Simulation summary

the ordered Ta₀.₅Nb₀.₅C(112̄0) surface (No. 187) (7.5 Å thick film) was studied in PBE (remark: doubtful: it includes the strain energy of another functional's geometry), where its surface energy equals 2.57 J/m².
Within PBEsol, Sb_Ge (site 3 of 4) in ordered PtGe₀.₅Si₀.₅ (No. 6) (12.5% Sb substitution) is found to have a density of states within about 0.4 eV of the Fermi level of 0.289 states/eV per atom.
Cd substituting for In (next to 10 In and 2 Sn) in In3Sn (Cmmm) (1 in 24) was studied in PBE, where its lattice constant a equals 6.947 Å, its lattice constant b equals 8.803 Å, its lattice constant c equals 3.593 Å, its mean distance from the doped site to its 12 nearest neighbours equals 3.364 Å and its change in volume per atom equals -0.396 %.
Within PBEsol, the ordered W₀.₅Mo₀.₅Si₂(100) surface (No. 12) (15.7 Å thick film) is found to have a mean distance to the nearest neighbour of 2.560 Å, a distance between the film's outermost nuclei of 14.16 Å and a shortest distance between two atoms of 2.512 Å.
Within PBEsol, the C₂SiTi(112̄0) surface (No. 186) (6.3 Å thick film) is found to have an ionization potential of 4.23 eV.
A slab model of the (100) surface of Ni₃Pt₂ (roughly 8 Å in thickness, a {211} face of the cubic parent, outermost platinum substituted with gold) was studied in optB88-vdW, where its net magnetic moment equals 0.47 μB per atom.
the CoCu₂(001) surface (No. 139) (16.9 Å thick film) was studied in PBE, where its net magnetic moment equals 0.56 μB per atom.
H₆LaO₆Y (No. 174) was studied in PBEsol, where its density equals 4.299 g/cm³, its mean distance to the nearest neighbour equals 1.192 Å, its lattice constant a equals 6.365 Å, its lattice constant c equals 3.632 Å, its mean distance from Y to its 15 nearest neighbours equals 2.558 Å and its mean distance from La to its 15 nearest neighbours equals 2.663 Å.
TiTaSi4 (F222) was studied in r2SCAN+D3(BJ)-ATM, where its density of states within about 0.4 eV of the Fermi level equals 0.258 states/eV per atom.
AlIn₂N₆Sc₃ (No. 25) was studied in PBEsol (remark: doubtful), where its mean electron effective mass equals 0.44 electron masses.
Within PBEsol, CoNiSi₈V₂ (No. 12) is found to have a density of states within about 0.4 eV of the Fermi level of 0.465 states/eV per atom.
The (001) surface of ScInN2 (I41/amd) (6.8 Å film) was studied in LDA, where its surface energy equals 1.24 J/m².
Within PBEsol, selenium (Se) (No. 221) is found to have a volume of 21.7 Å³ per atom. Experimentally, Se (P21/c) has a volume of 30.28 Å³/atom (diffraction).
Within PBE+U, the (001) surface of VF2 (P42/mnm) (6.6 Å film) (remark: doubtful: it includes the strain energy of another functional's geometry) is found to have a surface energy of 1.02 J/m².
Within PET-OMat-S (machine-learned potential), the (311) face of nickel (Ni) (11.4 Å thick film) is found to have a surface energy of 2.46 J/m². When Ni (Fm-3m) is measured, the mean surface energy is 2.28 J/m² (crystal-vapor).
Within LDA, Al_Si in zinc metasilicate (ZnSiO₃) (No. 155) (1/8 substitution) (remark: doubtful) is found to have a net spin moment of the cell of 0.254 μB and a largest spin moment on one atom of 0.019 μB.
Within PBE+D3(BJ), N substituting for C in 3C-SiC (F-43m) (1 in 27) (remark: doubtful) is found to have a net spin moment of the cell of 0.299 μB and a largest spin moment on one atom of 0.004 μB.
Within r2SCAN+D3(BJ), neutral V_N in H₂LiN (No. 5) (supercell of 32 atoms) is found to have a net spin moment of the cell of 1 μB and a largest spin moment on one atom of 0.073 μB.
Within PBEsol, fct CoPt is found to have a net magnetic moment of 1.12 μB per atom. Experiment gives it a net moment of 1.2 μB/atom.
Within PBE, CsRb3H4 (Pm-3m) (remark: doubtful: it includes the strain energy of another functional's geometry) is found to have an energy of mixing from CsH and RbH in the Fm-3m structure of 8.71 meV/atom.
Within PBE, Be5Zr (P6/mmm) is found to have a lattice constant a of 4.563 Å, a lattice constant c of 3.456 Å, a density of 3.632 g/cm³, a mean distance to the nearest neighbour of 2.250 Å and a mean distance from Zr to its 18 nearest neighbours of 2.786 Å. Experimentally, Be5Zr (P6/mmm) has a = 4.564, c = 3.485 Å (CaCu5 type) and a density of 3.598 g/cm³ (X-ray density).
S₄Se₂Sn₂Ti (No. 8) was studied in PBE (remark: doubtful: it includes the strain energy of another functional's geometry), where its formation energy equals -0.60 eV per atom.
SeTa₂ (No. 129) was studied in PBEsol, where its density of states within about 0.2 eV of the Fermi level equals 0.581 states/eV per atom.
Within optB88-vdW, the Cd₂HgSeTe₂(112̄0) surface (No. 156) (9.0 Å thick film) is found to have an ionization potential of 5.48 eV.
the AsAuClLi(010) surface (No. 59) (9.5 Å thick film) was studied in PBEsol, where its mean distance to the nearest neighbour equals 2.451 Å, its distance between the film's outermost nuclei equals 7.676 Å and its shortest distance between two atoms equals 2.404 Å.
A neutral Rb vacancy in RbLaS2 (R-3m) (28-atom cell, from the pure elements) was studied in PBEsol, where its formation energy equals 3.67 eV.
The (110) surface of BSb (F-43m) (9.2 Å film) was studied in RPBE, where its surface energy equals 1.07 J/m².
N substituting for O (next to 3 Mg and 3 Zn) in MgZnO2 (C2/m) (1 in 16) was studied in LDA, where its net spin moment of the cell equals 1 μB and its largest spin moment on one atom equals 0.444 μB.
Within PBE, the GeSi₂(100) surface (No. 119) (hydrogen-terminated film, 5.9 Å thick) is found to have a computed band gap of 1.48 eV.
The (100) face of bismuth indate (BiInO₃) (No. 62) (12.2 Å thick film) was studied in PBEsol (remark: doubtful: it includes the strain energy of another functional's geometry), where its surface energy equals 0.85 J/m².
In_Ca in CaF₄Mn (No. 140) (1/4 substitution) was studied in HSEsol, where its computed widest gap near the Fermi level equals 2.349 eV, its computed gap between filled and empty levels equals 1.113 eV, its net spin moment of the cell equals 19 μB and its largest spin moment on one atom equals 4.225 μB.
Within r²SCAN, neutral V_Si in wurtzite Si₀.₅Ge₀.₅ (supercell of 36 atoms) is found to have a computed widest gap near the Fermi level of 0.210 eV and a computed gap between filled and empty levels of 0.000 eV. Experiment gives Si0.5Ge0.5 (alloy, amorphous) an optical gap of 1.43 eV (film, hydrogenated a-Si,Ge:H, about 50 at.% Ge, magnetron sputtered, Tauc plot).